* Cd2CaCs2S4 (space group C2/m, #12): HSE06 calculated lowest direct band-gap energy E_dir 2.992 eV
* TeAsCl (space group P6_3mc, #186), freestanding sheet, 1L: HSE06+D3(BJ) calculated lowest direct band-gap energy E_dir 2.732 eV, hole effective mass (harmonic mean over directions) 0.816 m_e
* La2NBi (space group P4/nmm, #129), (100) slab, 4.8 Å thick layer: HSE06 calculated lowest direct band-gap energy E_dir 1.133 eV
* cubic double perovskite barium yttrium niobate: HSE06@PBE calculated lowest direct band-gap energy E_dir 4.880 eV; vs lab value: band gap 3.8 eV (powder, diffuse reflectance)